Computed values

CsCl-type CsI in Pm-3m | GGA-PBE | unit-cell parameter a 4.670 Å | crystal density 4.236 g/cm3 | average nearest-neighbor distance 4.044 Å | shortest I nearest-neighbour distance 4.044 Å | longest center-to-vertex distance in the I coordination polyhedron 4.044 Å; vs experiment: a = 4.562 Å (CsCl structure, x-ray diffraction), density 4.525 g/cm³ (single crystal, 298 K)
LaRu2Si2 in I4/mmm | GGA-PBE | unit-cell parameter a 4.240 Å | lattice parameter c 9.984 Å | crystal density 7.349 g/cm3 | average nearest-neighbor distance 2.569 Å; vs experiment: a = 4.22, c = 9.951 Å (diffraction)